{"formula": "cubic CaSiO3 perovskite", "xc": "r2SCAN+rVV10", "computed least direct gap [eV]": 6.05}
{"formula": "SrSi", "sg": "Pnma", "xc": "r²SCAN", "computed band gap [eV]": 0.00}
{"formula": "SnInF3", "sg": "P212121, No. 19", "xc": "optB86b-vdW", "density [g/cm³]": 5.04, "energy above competing phases [meV/atom]": 22}
{"formula": "CdBiO2Cl", "sg": "P21/m, No. 11", "measured": "volume = 18.65 Å³/atom (293 K, diffraction)", "xc": "r2SCAN+rVV10", "volume [Å³ per atom]": 18.5}
{"formula": "NdNiGe", "sg": "Pnma", "case": "(101) surface, no spin", "xc": "r²SCAN", "work function [eV]": 2.63}
{"formula": "Ba3Pt2", "sg": "P-3m1", "case": "(0001) surface", "xc": "r2SCAN+rVV10", "surface energy [J/m²]": 0.29}
{"formula": "GaMn3C(1 0 0) surface", "sg": "Pm-3m, No. 221", "xc": "PET-MAD, on structures that it relaxed and DFT didn't", "remark": "on the Mn2C side of (100), with the saddle 0.32 eV below the gas", "barrier to splitting gaseous H2 by a learned potential, which relaxed the structures [eV]": 0.00}
{"formula": "Ge: germanium with 2 N and 1 Si added, in charge state +2, structure 14f928", "xc": "PBEsol", "energy from the start [eV]": -3.61}